DFT results

formula	symmetry	case	method	bulk modulus [GPa]	observed
rock-salt HfC	Fm-3m	at 12 GPa	PET-OMAD-S (machine-learned potential)	276	HfC (Fm-3m) at ambient pressure: bulk modulus 242 GPa (room-temperature experiment of Brown et al. 1966)
CInMg3	Pm-3m	-	PET-OMat-S (machine-learned potential)	62	-
gallium(III) arsenide	-	-	PBEsol	70	bulk modulus 74.66 GPa (298 K, isothermal)
ordered SnSb0.75As0.25	Pm-3m	-	PBEsol	62	-
MgGeO2	R-3m	-	SevenNet-l3i5 (machine-learned potential)	186	-
ordered In0.5Al0.5P	P3m1	+0.8% (0001) biaxial strain	PBEsol	72	-
ordered Ba0.25Ca0.75S	Pm-3m	-	PBEsol	56	-
AsGa3P2	I-4m2	-	PET-OMAD-S (machine-learned potential)	73	-